First-principles data

1. Hf2TiGe2 in P4/mbm: optB88-vdW average DOS within approximately ±0.2 eV of the Fermi level 0.876 states/eV per atom
2. Li₃Ni₇ in C2/m: MACE-MPA-0 (machine-learned potential) volume 11.1 A^3/atom
3. CoGa₂Ta in Cmcm: vdW-DF2 volume 15.4 A^3/atom
4. Hf2Ir2Zn in P4/mbm: SCAN average DOS within approximately ±0.2 eV of the Fermi level 0.607 states/eV per atom
5. plattnerite (lead(IV) oxide), +3% (001) biaxial strain: HSE calculated VBM–CBM gap 0.39 eV; vs experiment: unstrained PbO2 (β, P42/mnm): optical gap 1.7 eV
6. Ag₂Ca₃CdGa₂S₈ in P1, pressurized to 8 GPa: r²SCAN volume 19.2 A^3/atom
7. GaIn₃N₃Sb in Amm2: r²SCAN E_form 0.09 eV/atom
8. double perovskite Ba2MoNiO6 in Fm-3m: r²SCAN (remark: not the ground state) volume 13.0 A^3/atom; vs experiment: volume 13.03 Å³/atom (diffraction)
9. AuBa₄Co in C2/m: HSE E_form 0.07 eV/atom
10. Cl₆Cu₂InTl in R3̄, uniaxially strained by -2.25% along [112̄0], zero transverse strain: GGA-PBEsol total energy per atom referenced to zero strain 2.027 meV per atom, axial stress under uniaxial loading (tensile positive) -0.913 GPa
11. AlLuPd in Pnma, under uniaxial strain of +3% in the [001] direction: r²SCAN calculated VBM–CBM gap 0.00 eV
12. BaCu₂O₂ in I4₁/amd, +3% (110) biaxial strain: HSE perpendicular strain ε_⊥ along the (110) normal -3.692 %
13. Br₂H₂Sn in C2/c: evGW0@r2SCAN calculated VBM–CBM gap 6.07 eV
14. CHf₄N₄V in I4mm: MACE-MPA-0 (machine-learned potential) B_0 269 GPa
15. AlPd₂Pt₂ in I4/mmm, under uniaxial strain of +2% in the [100] direction: r²SCAN cell length c 18.07 Å, ρ 14.17 g cm⁻³, mean distance to the closest neighbouring atom 2.642 Å, minimum first-shell coordination distance d_min of Pd 2.553 Å, longest Pd bond length in the first coordination shell 2.889 Å, average Poisson strain -0.785 %
16. Al₄AsP₂Sb in P3m1: r²SCAN volume 23.2 A^3/atom